HSE06 gives Ta4Os2NiPdSn4 in I-4 an a of 6.139 Å, a unit-cell edge length c of 12.27 Å, a density of 12.53 g/cm^3, an average nearest-neighbour interatomic distance of 2.610 Å, a minimum distance from Pd to its nearest neighbors of 2.665 Å and a d$_{max}$ from Pd to its first coordination shell of 2.705 Å.
rVV10 predicts that C$_{22}$H$_{12}$N$_{2}$O$_{2}$S in P-1, #2 (pressure: 3 GPa) has an a of 6.655 Å, a lattice parameter b of 10.15 Å, a unit-cell edge length c of 10.33 Å, a density of 1.804 g/cm^3, an average nearest-neighbour interatomic distance of 1.205 Å and a minimum distance from O to its nearest neighbors of 1.453 Å. Experiment gives C22H12N2O2S (P-1) a = 7.175, b = 10.612, c = 10.682 Å (173.1 K, X-ray diffraction, on the paper's own axes).
r²SCAN+D3(BJ) predicts that C$_{5}$H$_{4}$N$_{2}$O$_{3}$S$_{2}$ in P-1, #2 (pressure: 1.5 GPa) has an a of 5.655 Å, a lattice parameter b of 7.212 Å, a unit-cell edge length c of 8.691 Å, a density of 2.102 g/cm^3, an average nearest-neighbour interatomic distance of 1.232 Å and a minimum distance from S to its nearest neighbors of 1.729 Å. As measured, C5H4N2O3S2 (P-1) has a = 5.833, b = 7.459, c = 9.197 Å (293 K, X-ray diffraction, on the paper's own axes).
HSE06 predicts that ordered In$_{0.6}$Al$_{0.4}$As$_{0.4}$Sb$_{0.6}$ in Cm, #8 (ε$_{biax}$ = +1% in the (001) plane) has an a of 14.69 Å, a lattice parameter b of 4.429 Å, a unit-cell edge length c of 10.76 Å, a density of 5.022 g/cm^3, an average nearest-neighbour interatomic distance of 2.618 Å and a minimum distance from As to its nearest neighbors of 2.495 Å.
r2SCAN gives ordered Zn$_{0.6}$Cd$_{0.2}$Hg$_{0.2}$Se$_{0.2}$Te$_{0.8}$ in Pm, #6 (+3% axial strain in the [010] direction) an a of 7.510 Å, a lattice parameter b of 4.522 Å, a unit-cell edge length c of 17.98 Å, a density of 6.021 g/cm^3, an average nearest-neighbour interatomic distance of 2.640 Å and a minimum distance from Hg to its nearest neighbors of 2.792 Å.
r2SCAN gives Mo2WRu4Co in C2/m an a of 7.554 Å, a lattice parameter b of 7.715 Å, a unit-cell edge length c of 5.374 Å, a density of 12.46 g/cm^3, an average nearest-neighbour interatomic distance of 2.687 Å and a β (conventional cell) of 134.4 deg.
r2SCAN predicts that NiAs-type VS in P6$_{3}$/mmc, #194 (pressure: 2.5 GPa) has an a of 3.157 Å, a unit-cell edge length c of 6.051 Å, a density of 5.276 g/cm^3, an average nearest-neighbour interatomic distance of 2.369 Å, a minimum distance from S to its nearest neighbors of 2.369 Å and a d$_{max}$ from S to its first coordination shell of 2.369 Å. Experimentally, VS (NiAs type, P63/mmc) at ambient pressure has a = 3.33, c = 5.82 Å (298 K). Experimentally, VS (hexagonal, P63/mmc) at ambient pressure has a density of 4.89 g/cm³ (theoretical density).
r²SCAN+D3(BJ) gives C$_{4}$H$_{10}$Se in P1, #1 (ε$_{biax}$ = +1.5% in the (010) plane) an a of 5.056 Å, a density of 1.608 g/cm^3, an average nearest-neighbour interatomic distance of 1.142 Å, a minimum distance from C to its nearest neighbors of 1.090 Å and a d$_{max}$ from C to its first coordination shell of 1.095 Å.
r2SCAN gives PtWGe in Pnma, #62 an a of 5.883 Å, a lattice parameter b of 4.140 Å, a unit-cell edge length c of 7.490 Å, a density of 16.44 g/cm^3 and an average nearest-neighbour interatomic distance of 2.467 Å.
HSE06 gives Zn$_{5}$Be$_{2}$S$_{7}$ in R3m, #160 (ε$_{biax}$ = +1% in the (0001) plane) an a of 3.756 Å, a unit-cell edge length c of 63.99 Å, a density of 3.628 g/cm^3, an average nearest-neighbour interatomic distance of 2.255 Å, a minimum distance from S to its nearest neighbors of 2.091 Å and a d$_{max}$ from S to its first coordination shell of 2.343 Å.
PBEsol predicts that ordered GeS$_{0.2}$Se$_{0.6}$Te$_{0.2}$ in R3m, #160 has an a of 3.942 Å, a unit-cell edge length c of 49.48 Å, a density of 5.684 g/cm^3, an average nearest-neighbour interatomic distance of 2.677 Å, a minimum distance from S to its nearest neighbors of 2.588 Å and a d$_{max}$ from S to its first coordination shell of 2.886 Å.
HSE06 gives Cu$_{2}$SrO$_{2}$ in I4$_{1}$/amd, #141 (ε$_{biax}$ = +1% in the (110) plane) an a of 5.494 Å, a unit-cell edge length c of 9.933 Å, a density of 5.468 g/cm^3, an average nearest-neighbour interatomic distance of 1.978 Å, a minimum distance from Sr to its nearest neighbors of 2.484 Å and a d$_{max}$ from Sr to its first coordination shell of 2.747 Å. Measurements on unstrained Cu2SrO2 (I41/amd) find a = 5.48, c = 9.82 Å and a density of 5.51 g/cm³ (single crystal, direct density measurement).
HSE06 predicts that PbTlGeO$_{3}$F in P-6m2, #187 (pressure: 15 GPa) has an a of 5.444 Å, a unit-cell edge length c of 4.482 Å, a density of 7.957 g/cm^3, an average nearest-neighbour interatomic distance of 1.971 Å, a minimum distance from Pb to its nearest neighbors of 2.241 Å and a d$_{max}$ from Pb to its first coordination shell of 2.241 Å.
HSE06+D3 gives PtSnZrS$_{6}$ in P3m1, #156 an a of 3.605 Å, a unit-cell edge length c of 17.30 Å, a density of 5.095 g/cm^3, an average nearest-neighbour interatomic distance of 2.493 Å, a minimum distance from Sn to its nearest neighbors of 2.545 Å and a d$_{max}$ from Sn to its first coordination shell of 2.546 Å.
rev-vdW-DF2 predicts that ordered PdTe$_{0.5}$Se$_{1.5}$ in Pc, #7 (ε$_{biax}$ = +0.75% in the (010) plane) has an a of 6.400 Å, a lattice parameter b of 6.251 Å, a unit-cell edge length c of 6.414 Å, a density of 7.473 g/cm^3, an average nearest-neighbour interatomic distance of 2.566 Å and a minimum distance from Te to its nearest neighbors of 2.653 Å.
HSE06 predicts that InAlGa4N6 in No. 146 ((11-20)-plane biaxial strain: -1%) has an a of 5.561 Å, a unit-cell edge length c of 15.53 Å, a density of 5.996 g/cm^3, an average nearest-neighbour interatomic distance of 1.928 Å, a minimum distance from Ga to its nearest neighbors of 1.927 Å and a d$_{max}$ from Ga to its first coordination shell of 1.993 Å.